Q: What does SevenNet-l3i5 (machine-learned potential) give for InAl2Sb2As (P3m1, No. 156)?
A: The K0 is 50 GPa.

Q: What does SCAN give for MnSe (manganese(II) selenide) (I-4m2, No. 119) (in the MnS lattice)?
A: The maximum spin magnetic moment on a single atom is 4.113 μ_B.

Task: estimate the vdW-DF result for CdHgI4 (P-4m2, No. 115) (remark: without LO-TO splitting).
Answer: highest-frequency Γ mode without LO–TO splitting 158 cm^-1

Task: estimate the LDA result for TiSiO4 (titanium orthosilicate) (Cmmm, No. 65) (ε_biax = +1.5% in the (010) plane).
Answer: electron band mass 0.79 m_0

Task: estimate the r2SCAN+rVV10 result for KLiH2O2 (Pm, No. 6) (-3% (100) biaxial strain, out-of-plane dimension fixed).
Answer: calculated Eg (direct) 3.482 eV

Task: estimate the GGA-PBEsol result for Ti3AlN (Pm-3m, No. 221) (pressure: 6 GPa).
Answer: V/N 13.2 Å3/atom

Task: estimate the rev-vdW-DF2 result for δ-hafnium mononitride.
Answer: V/N 11.5 Å3/atom
Experimentally, HfN (Fm-3m) has a volume of 11.53 Å³/atom (diffraction).

Task: estimate the PET-OMAD-S (machine-learned potential) result for Nb2S5 (I4/mmm).
Answer: K0 57 GPa